{"compound": "Cs2 Pb1 Te2", "space_group": "Ibam", "system": "ε_biax = +2.4% in the (001) plane", "method": "PBEsol", "strain energy Es [meV/atom]": 4.275, "avg. in-plane stress (+ = tension) [GPa]": 0.562}
{"compound": "Ti5 W4", "space_group": "P-3m1", "method": "PBEsol", "E_f [eV atom⁻¹]": 0.03}
{"compound": "Re7 Ta2", "space_group": "P-3m1", "method": "MACE-MPA-0 (machine-learned potential)", "c44 [GPa]": 88.55, "isotropic Poisson ratio (VRH)": 0.369, "longitudinal sound speed in the polycrystalline material [km s⁻¹]": 4.931, "isotropic aggregate VS [km s⁻¹]": 2.245, "Debye temperature from elastic constants [K]": 302.0}
{"compound": "KCdCO3F", "space_group": "P-6m2", "method": "BLYP", "calculated smallest direct gap [eV]": 1.596, "observed": "optical gap 5.46 eV (powder, UV-vis diffuse reflectance)"}
{"compound": "C5H5NTe3", "space_group": "P-1", "method": "HSE06+D3(BJ)", "calculated band-gap energy [eV]": 0.77}
{"compound": "tungsten phosphide (WP)", "space_group": "P63/mmc", "method": "MACE-MPA-0 (machine-learned potential)", "total-energy difference E − E_Pnma [meV/atom]": 671.1}
{"compound": "Ga6 O12 S1 Sr4", "space_group": "I-43m", "method": "r2SCAN", "volume [A^3/atom]": 18.7}
{"compound": "Ge6 S1 Se3 Te2", "space_group": "P3m1", "system": "+3% biaxial strain parallel to (0001), zero out-of-plane strain", "method": "HSE06", "calculated band-gap energy [eV]": 0.99}